First-principles data

| Compound | Symmetry | Case | expt. | Theory | Cell volume per atom [Å3/atom] |
|---|---|---|---|---|---|
| quartz (silica) | P3221 | +2% biaxial strain in the (0001) plane | unstrained SiO2 (P3221): volume = 12.56 Å³/atom (298 K, diffraction) | PBEsol+D3(BJ)-ATM | 13 |
| PtTe2 | P-3m1 | - | volume = 24.43 Å³/atom (diffraction) | rev-vdW-DF2 | 25 |
| Ti3CN2 | P-3m1 | +1.5% biaxial strain in the (0001) plane | - | DFT-LDA | 10 |
| Hg2SSe | R3m | - | - | r2SCAN meta-GGA | 28 |